{"formula": "B2 TiRh", "xc": "DFT (r2SCAN)", "atomic volume [Å3/atom]": 14.8, "measured": "TiRh (P4/mmm): volume = 14.95 Å³/atom (diffraction)"}
{"formula": "tetragonal Al6P5As", "sg": "#115", "case": "at 1 GPa", "xc": "DFT (PBE)", "atomic volume [Å3/atom]": 21.1}
{"formula": "trigonal Co3Cu2", "sg": "#164", "case": "+2.4% uniaxial strain along [0001]", "xc": "DFT (PBEsol)", "mean lateral strain ε_lat [%]": -0.497}
{"formula": "B1 AlN", "xc": "HSE06@PBE", "calculated energy gap [eV]": 5.81, "measured": "AlN (P63mc): band gap = 6.0 eV (direct)"}
{"formula": "orthorhombic GeSnO3", "sg": "#38", "xc": "DFT (r2SCAN)", "average electron effective mass [m_0]": 0.35}
{"formula": "tetragonal TaSe4", "sg": "#124", "xc": "WC", "atomic volume [Å3/atom]": 22.1}
{"formula": "cubic BaTiO3", "sg": "#221", "case": "on the lattice of PbTiO3", "xc": "DFT (PBEsol)", "calculated smallest valence-to-conduction band gap at the same k-point [eV]": 1.900, "measured": "unstrained BaTiO3 (Pm-3m): band gap = 3.41 eV (thermal gap from high-temperature equilibrium conductivity (above 600 C), conductivity minimum vs PO2)"}
{"formula": "cubic LiCoO2", "sg": "#227", "xc": "PBE+U", "highest spin magnetic moment among all atomic sites [μB]": 0.000}